DFT results

According to DD-RSH-CAM, low quartz (SiO2) (+3.6% shear deformation between [11-20] and [0001]) has a theoretical minimum direct band gap of 11.05 eV and a median ħω of optical transitions of 18.92 eV. In the lab, unstrained SiO2 (P42/mnm) shows an optical gap of 8.75 eV (single crystal, 290 K, optical absorption threshold). At the rigid-ion Morse (force field) level, SnBa2O4 [Fddd, No. 70] shows an average volume per atom of 20.8 Å3/atom. In the lab, SnBa2O4 (I4/mmm) shows a volume of 16.17 Å³/atom (diffraction).